Calculated properties

With DFT-PBEsol, we obtain for HfZrC2 in R-3m a density of states within about 0.2 eV of the Fermi level of 0.150 states/eV per atom and a mean Fermi velocity of 5.878 10⁵ m/s. Calculations on Pt3Se4Te2 in P-3m1 (+1.5% biaxial strain in the (0001) plane) with PBE+D3(BJ) yield a strain normal to the (0001) plane of -1.929 %. With DFT-PBEsol, we obtain for rutile SnO<sub>2</sub> (+1.5% uniaxial strain parallel to [001]) a volume of 12 Å³ per atom. Experiment gives unstrained SnO2 (P42/mnm) a volume of 11.91 Å³/atom (diffraction). With SevenNet-l3i5 (machine-learned potential), we obtain for an isolated sheet of Ge<sub>2</sub>SSe (biaxial in-plane strain ε = +2%) an energy relative to the unstrained cell of 3.749 meV/atom and a mean in-plane stress, positive in tension of 0.688 N/m. Calculations on TaNbO<sub>5</sub> in Pmn2<sub>1</sub> ((001) biaxial strain, ε<sub>∥</sub> = +3%, ε<sub>⊥</sub> = 0) with DFT-PBEsol yield a mean electron mass of 0.66 electron masses. With optB88-vdW, we obtain for In<sub>2</sub>GaP<sub>3</sub> in Imm2 (remark: without LO-TO splitting) a top optical phonon of 356 cm⁻¹. With EAM (force field), we obtain for Co<sub>5</sub>Ni in P2/m (biaxially strained by -0.75% in the (001) plane) a volume of 11 Å³ per atom. With PBE+D3, we obtain for LaAlO<sub>3</sub> in Imma ((001) biaxial strain, ε<sub>∥</sub> = -3%, ε<sub>⊥</sub> = 0) a mean electron mass of 0.62 electron masses. Calculations on In<sub>2</sub>GaAlO<sub>6</sub> in P-6m2 (biaxially strained by +1% in the (0001) plane) with PBE0@PBE yield a computed smallest direct gap of 4.091 eV. Calculations on Gd<sub>2</sub>CuO<sub>4</sub> in I4/mmm with DFT-PBEsol yield a largest spin moment on one atom of 6.772 μB. Calculations on InGa<sub>2</sub>Al<sub>3</sub>N<sub>6</sub> in P3m1 (-2% uniaxial strain parallel to [0001]) with PET-OMat-S (machine-learned potential) yield a volume of 12 Å³ per atom. With DFT (LDA), we obtain for GaAl<sub>3</sub>AsSb<sub>3</sub> in Cm (biaxially strained by -1% in the (100) plane) a hole mass (harmonic mean over directions) of 0.149 m_e, an energy relative to the unstrained cell of 2.225 meV/atom and a mean in-plane stress, positive in tension of -1.345 GPa. Calculations on AlIn in Pm-3m with DFT-PBEsol yield a density of states within about 0.2 eV of the Fermi level of 0.465 states/eV per atom and a mean Fermi velocity of 14.08 10⁵ m/s. Calculations on rock-salt AgCl (biaxially strained by +1.5% in the (110) plane) with MACE-MPA-0 (machine-learned potential) yield a volume of 22 Å³ per atom. Measurements on unstrained AgCl (Fm-3m) find a volume of 21.33 Å³/atom (diffraction). Calculations on GaSc<sub>2</sub>N<sub>3</sub> in I4/mmm with PET-MAD-S 1.6 (machine-learned potential) yield an energy of formation of -1.5 eV per atom. With PET-OMat-S (machine-learned potential), we obtain for Mn<sub>2</sub>AlB<sub>2</sub> MAB phase (-0.8% uniaxial strain parallel to [100]) a volume of 9 Å³ per atom. In the lab, unstrained Mn2AlB2 (Cmmm) shows a volume of 9.35 Å³/atom (diffraction). Calculations on InGa2P3 in P3m1 with GLLB-SC yield a hole mass (harmonic mean over directions) of 0.251 m_e. With DFT-r2SCAN, we obtain for Li<sub>2</sub>CrGeO<sub>5</sub> in Pmn2<sub>1</sub> a largest spin moment on one atom of 2.000 μB. With DFT-PBE, we obtain for BaZnOSe in Pm (biaxially strained by +3% in the (001) plane) a mean electron mass of 0.38 electron masses. Calculations on Mo2IrCu in Pmm2 (at 8 GPa) with revPBE yield a computed band gap of 0.0 eV. With DFT-PBEsol, we obtain for Cd<sub>4</sub>SSe<sub>3</sub> in Pmmm a lattice constant a of 3.932 Å, a lattice constant b of 5.579 Å, a lattice constant c of 7.885 Å, a density of 6.898 g/cm³ and a mean distance to the nearest neighbour of 2.759 Å. With DFT-PBE, we obtain for Ni<sub>3</sub>Cu<sub>3</sub>Sn<sub>2</sub> in Pmm2 (+2.4% uniaxial strain parallel to [001]) a density of states within about 0.2 eV of the Fermi level of 0.569 states/eV per atom, an energy relative to the unstrained cell of 2.083 meV/atom and a uniaxial stress, positive in tension of 1.988 GPa. With DFT-PBEsol, we obtain for Ga7AlP3As5 in Pm (+2% biaxial strain in the (001) plane) a lattice constant a of 6.968 Å, a lattice constant b of 4.025 Å, a lattice constant c of 12.97 Å, a density of 4.559 g/cm³, a mean distance to the nearest neighbour of 2.408 Å and a shortest distance from Al to its first shell of neighbours of 2.367 Å. With HSE06@PBE, we obtain for SnSiO<sub>4</sub> in P2<sub>1</sub> a computed smallest direct gap of 4.293 eV.